Calculated properties

BaY2TiO6 [Pnma, No. 62]; DFT-r2SCAN; formation energy per atom -3.56 eV/atom
LaVO3 (lanthanum vanadite) [Pnma, No. 62]; DFT-HSE06; ρ_calc 6.56 g cm⁻³; energy above the convex hull of competing phases -71 meV atom⁻¹
CrN (chromium nitride) [P-6m2, No. 187]; DFT-r2SCAN; bulk modulus B 229 GPa [expt.: CrN (Pnma): bulk modulus = 243 GPa (zero-pressure modulus from compression)]
Fe2O3 (ferric oxide) [P63/mmc, No. 194]; r²SCAN+U; formation energy per atom -1.60 eV/atom [expt.: Fe2O3 (R-3c): formation enthalpy = -1.7042 eV/atom (298 K)]
cubic sodium tungstate; r²SCANh; calculated minimum vertical gap between the valence and conduction bands 6.67 eV; bandgap calculated with spin–orbit coupling (SOC) 6.65 eV; ρ_calc 5.23 g cm⁻³; energy above the convex hull of competing phases -78 meV atom⁻¹
Ca3NbO6 [P21, No. 4]; DFT-r2SCAN (remark: the magnetic order is undecided); maximum atomic magnetic moment μ_max 0.54 Bohr magnetons; magnetization 0.09 T; ferromagnetic stabilization energy relative to the lowest competing magnetic order 0.0 meV per magnetic atom
ZnBe2Si3N6 [C222, No. 21]; DFT-r2SCAN; average volume per atom 9.0 Å3/atom
W2Re10C7 [R-3m], (0001) surface; DFT-r2SCAN; surface energy 3.66 J/m^2
GeSb2Se6 [C2/c]; r²SCAN+rVV10; average volume per atom 29.4 Å3/atom
Rb2KP [F-43m, No. 216], (111) surface; DFT-r2SCAN (remark: may be polar); surface energy 0.27 J/m^2
Be4P2S [P42/nmc], (100) surface; r²SCAN+rVV10; surface energy 0.99 J/m^2
Hf2W2MoTc2Zn [P4/mmm, No. 123]; DFT-r2SCAN; G-modulus 110 GPa; Young's modulus 282 GPa
MnFe3Al [P21/c, No. 14]; DFT-r2SCAN; ρ_calc 6.58 g cm⁻³; energy above the convex hull of competing phases 66 meV atom⁻¹; cohesion energy 4.25 eV/atom; density of states at the Fermi level 0.56 per eV per atom
CuSnCl3 [R-3c], (01-15) surface; r²SCAN+rVV10 (remark: perhaps lowered by a distortion); surface energy 0.22 J/m^2
Sc2TaN3 [P63/mmc, No. 194]; DFT-r2SCAN; formation energy per atom -1.98 eV/atom
TiNiP [Pnma, No. 62]; DFT-r2SCAN; ρ_calc 6.19 g cm⁻³; energy above the convex hull of competing phases -111 meV atom⁻¹; cohesion energy 5.37 eV/atom; density of states at the Fermi level 0.62 per eV per atom
CuCrF8 [Cmcm, No. 63]; r²SCAN+U+rVV10 (remark: the magnetic order is undecided); maximum atomic magnetic moment μ_max 1.15 Bohr magnetons; magnetization 0.09 T; ferromagnetic stabilization energy relative to the lowest competing magnetic order -70.7 meV per magnetic atom
HeRb2K2ZrPo4 [I41/acd, No. 142], non-spin-polarized; DFT-r2SCAN; formation energy per atom -0.88 eV/atom
VPdGe [Pnma]; DFT-PBEsol; formation energy per atom -0.37 eV/atom
NaFeGa4O8 [P2/m, No. 10]; LDA+U; GBT spin-spiral twist rate 443 ° per nm
hexagonal rhenium diboride; r²SCAN, at 300 K with vibrations; r2SCAN volume at room temperature including vibrational effects 9.15 Å3/atom [expt.: volume = 9.08 Å³/atom (diffraction)]
La4GdO7 [Cm, No. 8]; DFT-r2SCAN (remark: the magnetic order is undecided); maximum atomic magnetic moment μ_max 6.88 Bohr magnetons; magnetization 0.00 T; ferromagnetic stabilization energy relative to the lowest competing magnetic order -13 meV per magnetic atom
LiRuGe [Cmcm, No. 63]; DFT-r2SCAN; average volume per atom 13.3 Å3/atom
Mg2AlNbO6 [R3, No. 146], gap: HSE06, wavelength: 589, thickness: 500; DFT-r2SCAN; calculated Kane energy at the minimum direct band gap 0.37 eV